| formula | space group | system | method | remark | result | experimental value |
|---|---|---|---|---|---|---|
| Si2GeO6 | C2 | +3.6% biaxial strain in the (001) plane | GGA-PBEsol | - | volume per atom 13.8 Å³ per atom | - |
| Ti₃Pt₃Ge₂Si | I4̄m2, #119 | +3% biaxial strain in the (001) plane | GGA-PBE | - | theoretical lowest direct band-gap energy E_dir 0.996 eV | - |
| Ta2NbN3 | Imm2 | -1.5% uniaxial strain along [010] | GGA-PBEsol | - | a 2.937 Å; b 16.95 Å; c 5.087 Å; crystallographic density D_x 13.03 g/cc; mean nearest-neighbour distance 2.203 Å; shortest N–neighbor distance in the first coordination shell 2.196 Å | - |
| HfZrGe₂O₈ | I4̄, #82 | -0.75% biaxial strain in the (001) plane | GGA-PBEsol | - | volume per atom 10.2 Å³ per atom | - |
| ScVB4 | Pmmm | - | PW91 | - | density of states within about 0.2 eV of the Fermi energy 0.204 states/eV per atom | - |
| fluorite-type PtAl2 | Fm-3m | - | GGA-PBEsol | - | bulk modulus B_0 140 GPa | - |
| Ti₄W₃IrSi₈ | Pm, #6 | +2% uniaxial strain along [010] | GGA-PBEsol | - | a 5.883 Å; b 4.045 Å; c 9.554 Å; crystallographic density D_x 8.472 g/cc; mean nearest-neighbour distance 2.484 Å; shortest Ir–neighbor distance in the first coordination shell 2.499 Å | - |
| In₆Ga₆TeS₂Se₉ | P31m, #157 | - | PBE+D3(BJ) | - | volume per atom 27.0 Å³ per atom | - |
| Pb₃ZrTi₂O₉ | Pmm2, #25 | +0.8% biaxial strain in the (001) plane | GGA-PBE | - | volume per atom 14.3 Å³ per atom | - |
| InAs | Immm, #71 | - | PBE+D4 | - | bulk modulus B_0 69 GPa | InAs (F-43m): bulk modulus = 58.4 GPa |
| Cs₂PbGeI₆ | Fm3̄m, #225 | - | GGA-PBEsol | - | a 12.08 Å; crystallographic density D_x 4.924 g/cc; mean nearest-neighbour distance 3.209 Å; shortest I–neighbor distance in the first coordination shell 2.918 Å; distance from iodine to the furthest atom in its first coordination sphere 3.122 Å | - |
| rock-salt LuS | Fm-3m | - | r2SCAN+D3(BJ) | - | E_form -2.23 eV atom⁻¹ | formation enthalpy = -416.6 kJ/mol (powder, 298 K, Knudsen effusion mass spectrometry with Gibbs-Duhem integration) |
| BiAsTe | P3m1, #156 | - | PBE+D3(BJ) | - | E_form -0.04 eV atom⁻¹ | - |
| phenacite-type Ge₃N₄ | - | -1.2% biaxial strain in the (0001) plane | GGA-PBEsol | - | a 7.997 Å; c 3.117 Å; crystallographic density D_x 5.269 g/cc; mean nearest-neighbour distance 1.835 Å; shortest N–neighbor distance in the first coordination shell 1.829 Å; distance from nitrogen to the furthest atom in its first coordination sphere 1.847 Å | unstrained Ge3N4 (rhombohedral, R-3): density = 5.25 g/cm³ (pycnometry); unstrained Ge3N4 (β, P63/m): a = 8.028, c = 3.077 Å |
| TiPt₃Si₃Ge | Pm, #6 | - | GGA-PBEsol | - | density of states within about 0.2 eV of the Fermi energy 0.553 states/eV per atom | - |
| V | Im-3m | - | GGA-PBE | - | density of states within about 0.2 eV of the Fermi energy 1.715 states/eV per atom; Fermi velocity averaged over the Fermi surface 4.082 10⁵ m/s; direction-averaged ω_p 8.406 eV; orientation-averaged ρλ product 3.376 10⁻¹⁶ Ω m² | plasma energy = 5.2 eV |
| Ta₂O₅ | Cmmm, #65 | +4.5% uniaxial strain along [100] | GGA-PBEsol | - | volume per atom 14.1 Å³ per atom | unstrained Ta2O5 (Pmmm): volume = 12.73 Å³/atom (diffraction) |
| Hf₂Zr₂TiN₅ | R3̄m, #166 | - | PET-OMat-S (machine-learned potential) | - | E_form -1.80 eV atom⁻¹ | - |
| beta-Si₃N₄ | P6₃/m, #176 | +1.2% uniaxial strain along [1-100] | GGA-PBE | - | theoretical band gap 4.30 eV | unstrained Si3N4 (amorphous): band gap = 5.0 eV (298 K) |
| Mo2SeTe3 | P3m1 | - | LDA | doubtful: it includes the strain energy of another functional's geometry | E_form -0.33 eV atom⁻¹ | - |
| WMo₃Se₈ | Pmm2, #25 | - | r2SCAN+rVV10 | - | volume per atom 20.8 Å³ per atom | - |
| Cu7Al | R-3m | -0.8% biaxial strain in the (11-20) plane | GFN1-xTB (tight binding) | - | volume per atom 14.8 Å³ per atom | - |
| ilmenite-type MnNiO₃ | R3̄, #148 | +1.6% biaxial strain in the (0001) plane, other dimensions held | PBE+rVV10L+U | - | magnetization M 0.20 Bohr magnetons per atom | unstrained MnNiO3 (R-3): saturation moment per atom = 0.152 μB (0 K) |
| Zn₂LaSbO₆ | R3̄, #148 | - | WC | - | theoretical band gap 2.73 eV | - |
| HfNbV2O8 | C2/m | - | PET-OMat-S (machine-learned potential) | - | lowest Γ-point phonon frequency excluding acoustic modes (imaginary reported as negative) -934.5 1/cm | - |
| PbZrO₃ | P4mm, #99 | +1.5% biaxial strain in the (001) plane | LAK | - | energy relative to the unstrained structure 3.915 meV atom⁻¹; avg. in-plane stress (+ = tension) 2.903 GPa | - |
| Cd5HgZn2Se8 | P3m1 | +1% uniaxial strain along [0001] | GGA-PBE | doubtful: the gap is so narrow that the bands may be crossed or inverted | theoretical lowest direct band-gap energy E_dir 0.128 eV | - |
| Fe2Co3PtNi2 | Pmmm | -3% biaxial strain in the (001) plane | CHGNet 0.3.0 (machine-learned potential) | - | volume per atom 11.5 Å³ per atom | - |
| TiSe2 | - | sheet, +3% biaxial strain in its plane | GGA-PBEsol | - | density of states within about 0.2 eV of the Fermi energy 0.239 states/eV per atom; energy relative to the unstrained structure 12.56 meV atom⁻¹; mean in-plane stress (σ_xx + σ_yy)/2 (negative in compression) 1.975 N/m | - |
| SiGe₃ | P4̄m2, #115 | - | GGA-PBEsol | - | volume per atom 22.0 Å³ per atom | - |
| InS | R3m | on the lattice of InSe | PBE+D3(BJ) | - | lowest Γ-point phonon frequency excluding acoustic modes (imaginary reported as negative) 43.60 1/cm | - |
| Ba2BiTaO6 | C2/m | - | GGA-PBEsol | doubtful: it includes the strain energy of another functional's geometry | E_form -2.58 eV atom⁻¹ | - |